Computed values

## Cu2O (copper(I) oxide) in Pn-3m, +2% uniaxial strain along [110], other dimensions held
LDA results
mh* (harmonic average over directions): 0.366 mₑ
strain energy: 1.987 meV/atom
uniaxial stress (+ tensile, − compressive): 2.612 GPa
measured: unstrained Cu2O (Pn-3m): hole mass 0.58 m_e (cyclotron resonance)

## BaCaSn2O6 in P4/mmm
revTPSS results
remark: doubtful
mh* (harmonic average over directions): 1.699 mₑ

## B1 potassium bromide
r²SCAN results
mh* (harmonic average over directions): 1.404 mₑ
melting temperature: 907.0 K
measured: melting point 748 °C, or 1021 K (NaCl type)

## SnSiO4 in Pc, +2% biaxial strain in the (001) plane, other dimensions held
TPSS results
remark: doubtful
mh* (harmonic average over directions): 4.041 mₑ

## Al8Te2Se3S3 in P3m1
revPBE+D3(BJ) results
mh* (harmonic average over directions): 0.311 mₑ

## ZrS2 (zirconium(IV) sulfide) in P2_1/c, +2.4% biaxial strain in the (001) plane
GGA-PBEsol results
mh* (harmonic average over directions): 0.445 mₑ
strain energy: 9.768 meV/atom
average of the two in-plane principal stresses (tension taken as positive): 3.358 GPa

## CaSnF6 in R-3
GGA-PBE results
remark: doubtful
mh* (harmonic average over directions): 6.541 mₑ

## ordered Si0.25Ge0.75O2 in Immm, at 6 GPa
GGA-PBEsol results
mh* (harmonic average over directions): 1.225 mₑ

## InScGaAlS6 in R3
GGA-PBEsol results
remark: doubtful
mh* (harmonic average over directions): 0.968 mₑ

## HfTiZr2O8 in P-42m, +1.5% uniaxial strain along [001]
GGA-PBEsol results
remark: doubtful
mh* (harmonic average over directions): 2.513 mₑ

## ordered Mg0.8Zn0.2O in I4/mmm
GGA-PBE results
mh* (harmonic average over directions): 0.874 mₑ

## NaHTeO4 in P2_1/c
SCAN results
remark: doubtful
mh* (harmonic average over directions): 4.796 mₑ

## HgBr (mercury(I) bromide) in I4/mmm, +1.6% uniaxial strain along [100]
r²SCAN+D3(BJ) results
mh* (harmonic average over directions): 0.719 mₑ
strain energy: 0.035 meV/atom
uniaxial stress (+ tensile, − compressive): 0.029 GPa

## 3R-cuprous aluminate, +1.6% biaxial strain in the (0001) plane
GGA-PBEsol results
remark: doubtful
mh* (harmonic average over directions): 2.789 mₑ
measured: unstrained CuAlO2 (delafossite 3R, R-3m): hole mass 0.9 m_e (single crystal, in the basal plane, 300 K, ARPES)

## In2Ga2SSe3 in P3m1, -2.4% biaxial strain in the (0001) plane
PBE+D3(BJ) results
mh* (harmonic average over directions): 0.422 mₑ
strain energy: 9.660 meV/atom
average of the two in-plane principal stresses (tension taken as positive): -2.479 GPa

## InGaAl2O6 in R3, -3.6% biaxial strain in the (0001) plane, other dimensions held
GGA-PBEsol results
remark: doubtful
mh* (harmonic average over directions): 2.401 mₑ

## vacancy-ordered double perovskite cesium hexaiodoplatinate, on the lattice of Rb2PtI6
r²SCAN results
remark: doubtful
mh* (harmonic average over directions): 0.822 mₑ

## SrI2 (strontium iodide) in Fm-3m, -1.5% biaxial strain in the (001) plane
r²SCAN results
mh* (harmonic average over directions): 0.607 mₑ
strain energy: 3.860 meV/atom
average of the two in-plane principal stresses (tension taken as positive): -0.931 GPa

## Li2SiO3 (lithium metasilicate) in Cmc2_1, -2.4% biaxial strain in the (001) plane
GGA-PBEsol results
mh* (harmonic average over directions): 2.659 mₑ
strain energy: 6.607 meV/atom
average of the two in-plane principal stresses (tension taken as positive): -4.237 GPa

## PbGeSi14 in P-42m
rSCAN results
remark: doubtful: the gap is so narrow that the bands may be inverted
mh* (harmonic average over directions): 0.191 mₑ

## Sc2InAl2N5 in C2/c
GGA-PBE results
mh* (harmonic average over directions): 0.518 mₑ

## beta-InGaO3, -3% biaxial strain in the (001) plane
GGA-PBEsol results
remark: doubtful
mh* (harmonic average over directions): 2.198 mₑ

## KLi2PS4 in I-42m
GGA-PBE results
mh* (harmonic average over directions): 2.363 mₑ
polycrystalline shear modulus in the Voigt-Reuss-Hill approximation: 16.09 GPa
Young's modulus (Voigt–Reuss–Hill average): 40.65 GPa
elastic tensor component C11: 55.03 GPa
elastic tensor component C12: 24.97 GPa

## HfSiO4 (hafnium orthosilicate) in Ima2, at 3 GPa
revTPSS results
remark: doubtful
mh* (harmonic average over directions): 2.228 mₑ

## SrC2-II in C2/c, -1% uniaxial strain along [001]
optB88-vdW results
remark: doubtful
mh* (harmonic average over directions): 3.550 mₑ

## Y2Zr2O7 (yttrium zirconate) in Fd-3m, -1.6% biaxial strain in the (001) plane
r²SCAN+rVV10 results
remark: doubtful
mh* (harmonic average over directions): 0.847 mₑ

## Zn2GeSiN4 in Pc
GGA-PBE results
mh* (harmonic average over directions): 1.099 mₑ

## LiBiV4O12 in P-1, at 10 GPa
r²SCAN results
mh* (harmonic average over directions): 0.817 mₑ

## ScCu3In2O6 in C2/m, +1.5% uniaxial strain along [010]
r²SCAN results
remark: doubtful
mh* (harmonic average over directions): 3.236 mₑ

## GaBP2 in P3m1, -0.8% biaxial strain in the (0001) plane
GLLB-SC results
mh* (harmonic average over directions): 0.335 mₑ

## AlB5N6 in Amm2
LDA results
remark: doubtful
mh* (harmonic average over directions): 1.148 mₑ

## Na4SeSO8 in F222, -1.2% uniaxial strain along [100]
GGA-PBEsol results
remark: doubtful
mh* (harmonic average over directions): 5.071 mₑ